Calculated properties

GaPtMg2O6 (R3, No. 146) by r2SCAN => lattice constant a 5.106 Å, lattice constant c 13.58 Å, density 6.652 g/cm³, mean distance to the nearest neighbour 1.970 Å
CoNiMo2 (P4/mmm, No. 123) by PBEsol (remark: doubtful) => bulk modulus 272 GPa
Pd7CuZr4Mg4 (Cm, No. 8) by r2SCAN => density of states within about 0.4 eV of the Fermi level 0.617 states/eV per atom
Pt5NiRh4 (P3m1, No. 156) by PET-OMat-S (machine-learned potential) => elastic constant C44 21.99 GPa, Poisson's ratio (Hill average) 0.398, longitudinal speed of sound in a polycrystal 4.252 km/s, transverse speed of sound in a polycrystal 1.749 km/s, elastic Debye temperature 240.6 K
sodium aurate (NaAuO2) (Cmcm, No. 63), +3% uniaxial deformation along [010] by PBEsol => energy relative to the unstrained cell 3.873 meV/atom, uniaxial stress, positive in tension 2.902 GPa
RuV7 (I4/mmm, No. 139), -3% uniaxial deformation along [001] by HSE06 => calculated band gap 0.00 eV
CsCl-type RuV, -1.2% uniaxial deformation along [111] by HSE06 => density of states within about 0.2 eV of the Fermi level 1.165 states/eV per atom, mean Fermi velocity 4.061 10⁵ m/s, energy relative to the unstrained cell 0.448 meV/atom, uniaxial stress, positive in tension -2.067 GPa
BiLuO4 (P2/c, No. 13) by SevenNet-l3i5 (machine-learned potential) (remark: doubtful) => formation energy -2.03 eV per atom
V6C3P (R3, No. 146) by r2SCAN => density 5.555 g/cm³, mean distance to the nearest neighbour 2.047 Å, lattice constant a 5.335 Å, lattice constant c 13.55 Å, mean distance from the P site to its 6 nearest neighbours 2.380 Å
HfTi2Cr2N5 (R3m), -1.2% biaxial strain in the (10-10) plane by r2SCAN => lattice constant a 3.049 Å, lattice constant c 35.85 Å, density 7.812 g/cm³, mean distance to the nearest neighbour 2.095 Å, shortest distance from Cr to its first shell of neighbours 2.051 Å, longest distance from Cr to its first shell of neighbours 2.126 Å
ZnBeSeTe (Pmm2, No. 25), -3% biaxial strain parallel to (010) by r²SCAN+D3(BJ) => volume 21.3 Å³ per atom
AlLiNiSc (F-43m, No. 216) by BEEF-vdW => formation energy -0.45 eV per atom
In4ZnP4Te (R3m, No. 160) by PBEsol => volume 25.9 Å³ per atom
Zr6CuTe2 (P-62m) by PET-MAD-S 1.6 (machine-learned potential) => elastic constant C44 65.45 GPa, Poisson's ratio (Hill average) 0.282, longitudinal speed of sound in a polycrystal 5.053 km/s, transverse speed of sound in a polycrystal 2.782 km/s, elastic Debye temperature 331.9 K
Ge2AlTaO6 (R-3, No. 148), ordered R-3 structure with 100% unlike-atom pairs by GAM => electron effective mass 1.62 electron masses
FeCu3S4 (I-42m, No. 121) by optB88-vdW+SOC => magnetic moment 0.32 μB per atom
GaBNSb (Cmm2, No. 35) by rVV10 => calculated band gap 0.00 eV
CuMgO2 (Cmme, No. 67) by WC => density of states within about 0.4 eV of the Fermi level 0.280 states/eV per atom
ScKSiSe2S2 (P2_1, No. 4) by SCAN+rVV10 => calculated band gap 2.25 eV
MgSrSi (Pnma, No. 62) by PBEsol => volume 24.7 Å³ per atom
MnCaBaO4 (I4mm, No. 107), +1.5% uniaxial deformation along [001] by r²SCANh => magnetic moment 0.00 μB per atom
VZr2S4Se2 (P3m1, No. 156) by rev-vdW-DF2 => magnetic moment 0.10 μB per atom
NaCl-type tin(II) selenide by r2SCAN => energy relative to the I4/mmm structure -16.52 meV/atom
NiFeRh2Zr8 (P42_12, No. 90) by r2SCAN => density of states within about 0.4 eV of the Fermi level 1.117 states/eV per atom
Ti2ZrHfSe8, two-dimensional crystal, in-plane uniaxial ε = +0.5%, ⊥ shortest lattice translation by HSE06 => electron affinity 5.17 eV
L12 Mn3Ge (Pm-3m), +1.6% biaxial strain in the (111) plane, other dimensions held by LAK => density of states within about 0.2 eV of the Fermi level 0.993 states/eV per atom, mean Fermi velocity 3.161 10⁵ m/s, spin polarisation near the Fermi level -34.18 %, largest spin moment on one atom 3.509 μB; vs experiment: unstrained Mn3Ge (Pm-3m): ordered moment 0.87 μB (powder, for Mn, saturation magnetisation per Mn)
BaSrSb (I4/mmm, No. 139) by PET-MAD-S 1.6 (machine-learned potential) => volume 39.4 Å³ per atom
GaFe6Ge (P4/mmm, No. 123) by SevenNet-0 (machine-learned potential) => bulk modulus 178 GPa
potassium hydrogen fluoride (KHF2) (P6_3/mmc, No. 194) by SevenNet-0 (machine-learned potential) => bulk modulus 19 GPa; vs experiment: KHF2 (I4/mcm): bulk modulus 25.1 GPa (powder)
VFe2Pd6 (Fmmm), -3% uniaxial strain along [001] by PET-OMat-S (machine-learned potential) => volume 14.3 Å³ per atom
Hg2PdK2Cl8 (C2/m, No. 12) by PBEsol => formation energy -1.09 eV per atom
VScB2O6 (R-3, No. 148) by HSE06 => formation energy -2.93 eV per atom